tetragonal KBiPb2O6 (I-42m) | DFT-PBEsol | V/N: 14.7 Å3/atom
orthorhombic NaNiO2 (Cmcm), antiferromagnetic order between adjacent (110) planes | DFT-PBEsol | V/N: 9.8 Å3/atom; vs measured: NaNiO2 (C2/m): volume 9.98 Å³/atom (diffraction)
alpha-cristobalite SiO2, +1.2% uniaxial deformation along [100] | BKS (force field) | V/N: 13.3 Å3/atom; vs measured: unstrained SiO2 (P41212): volume 14.36 Å³/atom (301 K, diffraction)
rhombohedral FeCoNi2 (R-3m), -0.5% biaxial strain parallel to (0001) | DFT-PBEsol | V/N: 10.5 Å3/atom